Calculated properties

cubic calcium indate in Fd-3m, #227, biaxially strained by -3.6% in the (001) plane
functional: DD-RSH-CAM
theoretical direct band gap: 4.989 eV
measured: unstrained CaIn2O4 (orthorhombic, Pnma): band gap 3.88 eV (powder, diffuse reflectance)

orthorhombic ZnHgMgS₃ in Imm2, #44
functional: PBEsol+D3
theoretical direct band gap: 1.115 eV